Computed values

Mg5Y3 (space group I4/mmm) was studied in DFT-r2SCAN, where its ρ equals 3.075 g/cm³, its mean distance to the closest neighbouring atom equals 3.196 Å, its cell length a equals 5.236 Å, its length of lattice vector c equals 15.29 Å and its average first-shell bond length around the Y site equals 3.425 Å.
Within DFT-PBEsol, LaAuOS (space group P4/nmm) is found to have a V/N of 18 Å^3/atom.
ferroelectric lithium metaniobate (space group R3c, rhombohedral) (at a pressure of 12 GPa) was studied in rMS-RPBEl, where its V/N equals 10 Å^3/atom. Measurements on LiNbO3 (R3c) at ambient pressure find a volume of 10.62 Å³/atom (diffraction).
tetragonal In$_2$SbN (space group P$\bar{4}$m2, tetragonal) was studied in PET-OMAD-S (machine-learned potential) (remark: doubtful: the cell and its end members may not have kept one structure), where its formation energy referenced to the F$\bar{4}$3m phases of InSb and InN equals 274.5 meV atom⁻¹.
Within DFT-PBEsol, hexagonal In$_3$RhSc$_3$Si$_2$ (space group P$\bar{6}$2m, hexagonal) (remark: doubtful) is found to have a D(E) averaged from about 0.2 eV below to about 0.2 eV above E$_F$ of 0.326 states/eV per atom.
cubic ordered NiGa$_{0.5}$Al$_{0.5}$ (space group Fm$\bar{3}$m, cubic) was studied in PBEsol+DMFT, where its max. long-lived d moment (PM state) equals 0.043 Bohr magnetons, its largest instantaneous d-shell moment m$_{inst}$ equals 0.941 Bohr magnetons and its mass enhancement m*/m equals 1.174.
Within PBE0, orthorhombic ordered Cd$_{0.5}$Zn$_{0.5}$Te (space group Pmc2$_1$, orthorhombic) (+3% shear, axes [100] and [001]) is found to have a calculated smallest valence-to-conduction band gap at the same k-point of 2.439 eV.
Within DFT-PBEsol, hexagonal Rh$_3$Ta (space group P6$_3$/mmc, hexagonal) is found to have a phonon resistivity ρ$_{ph}$ perpendicular to c at T = 300 K of 11.18 μΩ cm, a c-axis resistivity due to electron-phonon scattering at 300 K of 9.590 μΩ cm, an e-ph coupling constant of 0.265 and a mean free path of electrons at 300 K of 10.92 nm.
monoclinic Pb$_2$SnCa$_3$Te$_6$ (space group C2/m, monoclinic) was studied in DFT (LDA), where its hole conductivity effective mass (directional harmonic mean) equals 0.074 mₑ and its formation energy referenced to the P4/mmm phases of CaSnTe$_2$ and CaPbTe$_2$ equals -0.069 meV atom⁻¹.
Within LMBJ, monoclinic VAlGaInAs$_4$ (space group Pm, monoclinic) (remark: doubtful) is found to have a hole conductivity effective mass (directional harmonic mean) of 0.659 mₑ.
Within DFT-PBEsol, L12 TiPd3 (space group Pm-3m) (remark: without LO-TO splitting) is found to have a highest optical phonon frequency at Γ of 220 cm⁻¹.
Within DFT-PBEsol, KSbS2 (space group P-3m1) is found to have a Debye temperature from elastic wave velocities of 283.5 K.
Within rVV10, monoclinic SnKFI$_2$ (space group P2$_1$/m, monoclinic) (remark: without LO-TO splitting) is found to have a highest optical phonon frequency at Γ of 369 cm⁻¹.
Within optB88-vdW, trigonal Sn$_3$S$_2$Se$_4$ (space group P$\bar{3}$m1, trigonal) is found to have a calculated energy gap of 0.5 eV.
YAuZn2Ga (space group I-4m2) was studied in SevenNet-l3i5 (machine-learned potential), where its heat of formation equals -0.5 eV per atom.
orthorhombic Co$_2$MoNb$_2$Ta (space group Fmm2, orthorhombic) was studied in DFT-PBEsol, where its heat of formation equals -0.2 eV per atom.
orthorhombic Al$_3$ScSi$_2$O$_{10}$ (space group Pnn2, orthorhombic) was studied in DFT-r2SCAN, where its effective mass of electrons equals 0.65 mₑ.
Cd3AsClI2 (space group Pm, #6) was studied in DFT-PBEsol, where its hole conductivity effective mass (directional harmonic mean) equals 0.229 mₑ, its polycrystalline shear modulus in the Voigt-Reuss-Hill approximation equals 6.79 GPa, its Young's modulus (Voigt–Reuss–Hill average) equals 18.33 GPa, its Poisson's ratio (Hill) equals 0.349 and its longitudinal sound velocity v$_l$ (polycrystalline) equals 2.461 km s⁻¹.
cubic AuSr$_2$ (space group Fm$\bar{3}$m, cubic) (at the lattice parameters of Ba$_2$Au) was studied in DFT-PBEsol, where its D(E) averaged from about 0.2 eV below to about 0.2 eV above E$_F$ equals 1.015 states/eV per atom, its Fermi-surface average of v$_F$ equals 3.637 10⁵ m/s, its free-carrier plasma energy averaged over all directions equals 3.289 eV and its direction-averaged ρλ equals 20.99 10⁻¹⁶ Ω m².
Within RPA@r2SCAN, CsTlTeSe4 (space group Cm) is found to have a heat of formation of -0.5 eV per atom.
CdPtSn2O6 (space group Cmmm) (+1.5% uniaxial strain along [001], other dimensions held) was studied in DFT-PBEsol, where its lowest zone-centre optic mode frequency (negative when imaginary) equals 57.94 cm⁻¹.
Within MACE-MPA-0 (machine-learned potential), Mg4Mn3RuAl4 (space group Immm) is found to have a polycrystalline shear modulus in the Voigt-Reuss-Hill approximation of 45.47 GPa, a Young's modulus (Voigt–Reuss–Hill average) of 111.3 GPa, a highest zone-center phonon frequency of the computed cell of 341.8 cm⁻¹, a formation energy referenced to the Pmmm phases of MgRuAl and MgMnAl of -19.38 meV atom⁻¹, a Poisson's ratio (Hill) of 0.224 and a longitudinal sound velocity v$_l$ (polycrystalline) of 6.070 km s⁻¹.
Within BEEF-vdW, hexagonal ZnZrHf (space group P6$_3$/mmc, hexagonal) is found to have a V/N of 20 Å^3/atom.
Within DFT-PBEsol, Hf2ZrRh (space group P4/mmm) (remark: doubtful) is found to have a Fermi-surface average of v$_F$ of 3.135 10⁵ m/s.